Calculated properties

Formula & Space group & Case & Theory & Result & experiment \\
\hline
TiNbCo6 & P-6m2 & - & r²SCAN & elastic tensor component C33 476.3 GPa; elastic tensor component C44 113.2 GPa; ν_VRH 0.284; polycrystalline longitudinal sound velocity 6.779 km/s; isotropic aggregate V_S 3.722 km/s; Debye temperature from elastic constants 548.3 K & - \\
CdZnS2 & P-4m2 & - & GGA-PBEsol & elastic tensor component C33 92.60 GPa; elastic tensor component C44 33.76 GPa; ν_VRH 0.346; polycrystalline longitudinal sound velocity 4.710 km/s; isotropic aggregate V_S 2.286 km/s; Debye temperature from elastic constants 273.8 K & - \\
hexagonal ordered Mg0.5Zn0.5O & P-6m2, #187 & - & GGA-PBEsol & elastic tensor component C33 223.0 GPa; elastic tensor component C44 83.97 GPa; ν_VRH 0.339; polycrystalline longitudinal sound velocity 6.862 km/s; isotropic aggregate V_S 3.385 km/s; Debye temperature from elastic constants 506.1 K & - \\
O3-NaRhO2 & R-3m, #166 & +2% biaxial strain in the (0001) plane & GGA-PBEsol & elastic tensor component C33 148.4 GPa; elastic tensor component C44 54.08 GPa; ΔE vs. the undeformed cell 7.865 meV per atom; mean biaxial stress (tension positive) 5.998 GPa; ν_VRH 0.247; polycrystalline longitudinal sound velocity 5.938 km/s & - \\
trigonal SrGaSnH & P3m1, #156 & +0.8% biaxial strain in the (0001) plane & GGA-PBEsol & elastic tensor component C33 51.92 GPa; elastic tensor component C44 32.02 GPa; ΔE vs. the undeformed cell 1.038 meV per atom; ν_VRH 0.187; polycrystalline longitudinal sound velocity 3.999 km/s; isotropic aggregate V_S 2.481 km/s & - \\
tetragonal ordered ZnSe0.5Te0.5 & P-4m2, #115 & -3.6% biaxial strain in the (001) plane & GGA-PBEsol & elastic tensor component C33 98.06 GPa; elastic tensor component C44 33.38 GPa; ΔE vs. the undeformed cell 17.05 meV per atom; mean biaxial stress (tension positive) -2.890 GPa; ν_VRH 0.332; polycrystalline longitudinal sound velocity 4.161 km/s & - \\
2H-SiC & - & +1% biaxial strain in the (0001) plane & GGA-PBEsol & elastic tensor component C33 525.8 GPa; elastic tensor component C44 150.0 GPa; ΔE vs. the undeformed cell 3.638 meV per atom; mean biaxial stress (tension positive) 5.788 GPa; ν_VRH 0.162; polycrystalline longitudinal sound velocity 11.92 km/s & unstrained SiC (phase not stated): Poisson's ratio 0.16 (ceramic, hot pressed), longitudinal speed of sound 12 km/s (ceramic, 298 K, hot-pressed) \\
hexagonal TiMoSiC & P6_3mc, #186 & - & GGA-PBEsol & elastic tensor component C33 334.2 GPa; elastic tensor component C44 188.8 GPa; ν_VRH 0.257; polycrystalline longitudinal sound velocity 7.802 km/s; isotropic aggregate V_S 4.460 km/s; Debye temperature from elastic constants 636.2 K & - \\
NiAgCu2 & I4/mmm & - & r²SCAN & elastic tensor component C33 185.7 GPa; elastic tensor component C44 77.65 GPa; unscreened plasma energy averaged over polarisation directions 5.922 eV; in-plane Drude plasma frequency 5.668 eV; Drude plasma frequency for light polarized along c 6.401 eV; mean ρ_0 × λ over crystal directions 9.401 10⁻¹⁶ Ω m² & - \\
ZrSiO4 & I41/amd & at 5 GPa & GGA-PBEsol & elastic tensor component C33 490.6 GPa; elastic tensor component C44 107.4 GPa; ν_VRH 0.312; polycrystalline longitudinal sound velocity 9.005 km/s; isotropic aggregate V_S 4.705 km/s; Debye temperature from elastic constants 711.5 K & ZrSiO4 (zircon, I41/amd) at ambient pressure: C33 490 GPa (single crystal, set iii of three), C44 113.5 GPa (293 K, resonant ultrasound spectroscopy), Poisson's ratio 0.25 (298 K), longitudinal speed of sound 8.935 km/s (single crystal, 298 K, Hill average from single-crystal elastic constants, ultrasonic pulse), transverse speed of sound 4.828 km/s (single crystal, 298 K, Hill average from single-crystal elastic constants, ultrasonic pulse), Debye temperature 725 K (from elastic constants) \\
HfWVC2 & R3m & - & GGA-PBEsol & elastic tensor component C33 483.4 GPa; elastic tensor component C44 143.6 GPa; unscreened plasma energy averaged over polarisation directions 4.190 eV; in-plane Drude plasma frequency 4.181 eV; Drude plasma frequency for light polarized along c 4.208 eV; mean ρ_0 × λ over crystal directions 15.42 10⁻¹⁶ Ω m² & - \\
NaZnAs & P4/nmm & - & GGA-PBEsol & elastic tensor component C33 67.88 GPa; elastic tensor component C44 21.52 GPa; ν_VRH 0.267; polycrystalline longitudinal sound velocity 4.046 km/s; isotropic aggregate V_S 2.282 km/s; Debye temperature from elastic constants 278.6 K & - \\
rutile GeO2 & - & - & GGA-PBEsol & elastic tensor component C33 535.6 GPa; elastic tensor component C44 142.6 GPa; ν_VRH 0.258; polycrystalline longitudinal sound velocity 8.113 km/s; isotropic aggregate V_S 4.635 km/s; Debye temperature from elastic constants 726.7 K & C33 599.4 GPa (single crystal, ultrasonics), C44 161.5 GPa (single crystal, ultrasonics), Poisson's ratio 0.26 (tetragonal, isotropic average), longitudinal speed of sound 8.56 km/s (rutile, 293 K, Hill average of single-crystal elastic constants, ultrasonic pulse), transverse speed of sound 4.9 km/s (rutile, 298 K), Debye temperature 870 K (tetragonal) \\
rhombohedral NaInSe2 & R-3m, #166 & +1.2% biaxial strain in the (0001) plane & GGA-PBEsol & elastic tensor component C33 56.63 GPa; elastic tensor component C44 22.60 GPa; ΔE vs. the undeformed cell 1.744 meV per atom; mean biaxial stress (tension positive) 1.170 GPa; ν_VRH 0.245; polycrystalline longitudinal sound velocity 3.735 km/s & - \\
HfSiC2 & P3m1 & +1.6% biaxial strain in the (0001) plane & GGA-PBEsol & elastic tensor component C33 201.4 GPa; elastic tensor component C44 56.88 GPa; ΔE vs. the undeformed cell 4.586 meV per atom; mean biaxial stress (tension positive) 3.599 GPa; ν_VRH 0.326; polycrystalline longitudinal sound velocity 5.785 km/s & - \\
wurtzite AlN & P63mc & - & GGA-PBEsol & elastic tensor component C33 355.7 GPa; elastic tensor component C44 111.9 GPa; ν_VRH 0.253; polycrystalline longitudinal sound velocity 10.55 km/s; isotropic aggregate V_S 6.067 km/s; Debye temperature from elastic constants 917.3 K & C33 395 GPa (hexagonal, single crystal, 298 K), C44 118 GPa (hexagonal, single crystal, 298 K), Poisson's ratio 0.24 (ceramic, substrate material), longitudinal speed of sound 10.92 km/s (single crystal, average of measured single-crystal elastic constants), transverse speed of sound 6.396 km/s (single crystal, average of measured single-crystal elastic constants), Debye temperature 903 K (hexagonal, from elastic constants, from single-crystal elastic constants) \\
trigonal ordered Sc0.5Ga0.5N & P3m1, #156 & -1.5% biaxial strain in the (0001) plane & GGA-PBEsol & elastic tensor component C33 230.6 GPa; elastic tensor component C44 44.89 GPa; ΔE vs. the undeformed cell 4.493 meV per atom; mean biaxial stress (tension positive) -3.803 GPa; ν_VRH 0.347; polycrystalline longitudinal sound velocity 7.229 km/s & - \\
rhombohedral KYS2 & R-3m, #166 & - & GGA-PBEsol & elastic tensor component C33 76.77 GPa; elastic tensor component C44 28.55 GPa; ν_VRH 0.236; polycrystalline longitudinal sound velocity 5.221 km/s; isotropic aggregate V_S 3.070 km/s; Debye temperature from elastic constants 346.3 K & - \\
hexagonal ordered Hf0.25Ti0.75B2 & P6/mmm, #191 & - & GGA-PBEsol & elastic tensor component C33 469.3 GPa; elastic tensor component C44 269.5 GPa; highest Γ-point phonon frequency of the simulation cell 913.8 cm-1; energy of mixing ΔE_mix (reference states: TiB2 and HfB2, both in space group P6/mmm) 20.50 meV per atom; ν_VRH 0.127; polycrystalline longitudinal sound velocity 9.749 km/s & - \\
hexagonal PtAl3 & P-6m2, #187 & - & GGA-PBEsol & elastic tensor component C33 207.1 GPa; elastic tensor component C44 31.37 GPa; ν_VRH 0.377; polycrystalline longitudinal sound velocity 4.565 km/s; isotropic aggregate V_S 2.029 km/s; Debye temperature from elastic constants 272.6 K & - \\
trigonal ordered Cd0.5Mg0.5S0.5Se0.5 & P3m1, #156 & - & GGA-PBEsol & elastic tensor component C33 82.53 GPa; elastic tensor component C44 13.76 GPa; ν_VRH 0.368; polycrystalline longitudinal sound velocity 4.309 km/s; isotropic aggregate V_S 1.969 km/s; Debye temperature from elastic constants 224.8 K & - \\
trigonal ScInAlN3 & P3m1, #156 & - & GGA-PBEsol & elastic tensor component C33 438.9 GPa; elastic tensor component C44 111.8 GPa; ν_VRH 0.251; polycrystalline longitudinal sound velocity 8.033 km/s; isotropic aggregate V_S 4.634 km/s; Debye temperature from elastic constants 695.7 K & - \\
GaAlN2 & R-3m & - & GGA-PBEsol & elastic tensor component C33 588.4 GPa; elastic tensor component C44 146.3 GPa; ν_VRH 0.211; polycrystalline longitudinal sound velocity 9.104 km/s; isotropic aggregate V_S 5.508 km/s; Debye temperature from elastic constants 876.3 K & - \\
trigonal YScInN3 & P3m1, #156 & - & GGA-PBEsol & elastic tensor component C33 344.1 GPa; elastic tensor component C44 88.12 GPa; ν_VRH 0.261; polycrystalline longitudinal sound velocity 7.143 km/s; isotropic aggregate V_S 4.060 km/s; Debye temperature from elastic constants 577.0 K & - \\